Calculated properties

Formula, Space group, Case, Theory, Remark, Result, lab value
Li5AuTa2Te8, P-42m, -, DFT-r2SCAN, -, elastic shear modulus 5 GPa; Young modulus 12 GPa, -
Na3Au5S4, Ccc2, temperature: 300, "Boltzmann equation in PET-MAD, on a structure that the potential relaxed and DFT didn't", -, "mean phonon thermal conductivity κ_ph at 300 K from the Peierls-Boltzmann equation with a learned interatomic potential 0.57 W/mK; largest principal value of the lattice thermal conductivity tensor at 300 K (machine learning interatomic potential, phonon BTE) 0.68 W/mK; phonon thermal conductivity κ_ph in the direction where it is lowest, from the Boltzmann equation with an ML potential at 300 K 0.39 W/mK; anisotropy factor κ_lat(max)/κ_lat(min) at T = 300 K from the BTE with MLIP force constants 1.72; average isotopically pure lattice thermal conductivity at 300 K (BTE, machine-learning potential) 0.57 W/mK; average fractional linewidth Γ/ω at T = 300 K from the phonon BTE with an ML potential 5.00 %", -
Rb2Mg3Te4, Pm, -, r2SCAN+rVV10, -, incompressibility 20 GPa, -
LaSb, P-6m2, -, DFT-r2SCAN, -, magnetic moment 0.00 μB/atom, -
SrCr2O4, Pnma, -, DFT-r2SCAN, -, formation energy from the elements -2.63 eV per atom, -
InAsS, Pnma, -, HSE06+D3, relaxed again to a volume 8% smaller than its try's, highest Γ-point phonon frequency without LO–TO splitting (HSE06) 315 cm-1; HSE06 intensity of the strongest IR band as a share of the total IR intensity 35 %; maximum IR mode intensity calculated with HSE06 344 km/mol per formula unit; volume-normalized sum of all IR mode intensities calculated with HSE06 14.48 km/mol per Å³, -
NaCa3Gd4Ti3Ta4NbO28, P1, -, DFT-r2SCAN, -, incompressibility 120 GPa, -
Tl2NiMnO6, P21/c, -, r2SCAN+U, -, incompressibility 179 GPa, -
CuCdBS3, Cc, -, DD-RSH-CAM with spin-orbit coupling, -, theoretical E_g^dir − E_g (DD-RSH-CAM) 0.23 eV, -
Ta3Cu, Pm-3n, -, DFT-r2SCAN, -, density 15.19 g/cm3; formation energy with respect to competing phases 121 meV atom⁻¹; crystal binding energy relative to isolated atoms 6.83 eV per atom; D(E_F) 1.26 per eV per atom, -
Sc5Tl2O2, P4/mmm, -, "the Boltzmann equation for a metal (on r2SCAN's electron-phonon coupling, with PBEsol's spin-orbit correction)", -, "electronic mean free path ℓ at T = 300 K from r²SCAN, with any spin–orbit coupling correction included 7.6 nm; phonon-limited electrical resistivity at 300 K 47.64 μΩ·cm; 300 K resistivity of 8-nm-wide square nanowires from r2SCAN, corrected for spin-orbit interaction where applicable 52.5 μΩ·cm; Drude momentum relaxation time of electrons at 300 K in r2SCAN, with any spin-orbit coupling correction included 25.9 fs; ρ_max/ρ_min over directions (r2SCAN, SOC-corrected where applicable) 6.39; minimum over directions of the phonon-limited resistivity ρ at 300 K (r2SCAN, with SOC correction if any) 34.25 μΩ·cm", -
Lu3Sb2Te3, I4/mmm, -, r2SCAN+rVV10, -, incompressibility 62 GPa, -
Li2Mn5O10, P-1, -, r2SCAN+U, -, max. atomic moment 4.05 μ_B; J_s 0.00 T; energy of the lowest non-ferromagnetic order relative to the ferromagnetic state -1 meV per magnetic atom, -
CsMgAlF6, Imma, temperature: 300, DFT-r2SCAN, -, "maximum directional lattice thermal conductivity at 300 K from the Boltzmann transport equation with r2SCAN 2.85 W/mK; average lattice thermal conductivity κ_L at 300 K without isotope scattering (Boltzmann transport equation, r2SCAN) 2.29 W/mK; four-phonon contribution to the total scattering rate of heat-carrying phonons at 300 K (BTE, r2SCAN) 17.0 %; cutoff MFP giving half of the total lattice thermal conductivity at 300 K by the BTE with the r2SCAN meta-GGA 2.6 nm; r2SCAN-BTE κ_l ∥ a at 300 K 2.85 W/mK; b-axis κ_l at T = 300 K obtained by solving the BTE with the r²SCAN functional 2.07 W/mK", -
BeB2CN4, Pmn21, -, GW (G0W0 from r2SCAN), -, theoretical bandgap energy 7.61 eV, -
BaSn2TeSe2, P-3m1, -, r2SCAN+rVV10, -, density 5.76 g/cm3; formation energy with respect to competing phases 83 meV atom⁻¹; crystal binding energy relative to isolated atoms 3.83 eV per atom, -
Fe6GeTe4Se4, C222, -, DFT-r2SCAN, -, formation energy from the elements -0.25 eV per atom, -
BiMnGaO5, Pbam, -, Boltzmann equation in r2SCAN+U, without scattering by spins, "lattice thermal conductivity anisotropy κ_max/κ_min at 300 K (r2SCAN+U, BTE) 1.29; κ_lat along the lowest-conductivity axis (T = 300 K, BTE, r²SCAN+U) 4.19 W/mK; isotropically averaged lattice contribution to the thermal conductivity at 300 K (DFT+U, r2SCAN functional) 4.93 W/mK", -
ilmenite ZnSnO3, -, -, DFT-HSE06, -, theoretical minimum direct energy gap 3.50 eV; density 6.75 g/cm3; formation energy with respect to competing phases 60 meV atom⁻¹, "band gap 3.7 eV (powder, optical absorption)"
2H-LiTaSe2, P63/mmc, carriers: holes, "PBEsol, with HSE06's band energies", -, acoustic-phonon share of the inverse hole mobility 1/μ_h (nearest 5%) 5 %; hole DOS effective mass from the HSE06 band structure 0.61 m_e, -
Be10O7N2, P3m1, -, DFT-r2SCAN, -, formation energy from the elements -2.48 eV per atom, -
ordered Hg0.4Zn0.6S, Imm2, -, r2SCANh, -, mean atomic volume 21.8 Å³/atom, -
AgHg2AlTe4, I-4, "temperature: 300, bands: hse06, carriers: electrons, doping: 19", r2SCAN's bands fitted to HSE06's (with spin-orbit coupling), -, band gap used in the calculation (HSE06 with spin-orbit coupling) 0.63 eV, -
CaMgSe2, R-3m, -, r2SCAN+rVV10, -, density 4.02 g/cm3; formation energy with respect to competing phases 20 meV atom⁻¹; crystal binding energy relative to isolated atoms 4.24 eV per atom, -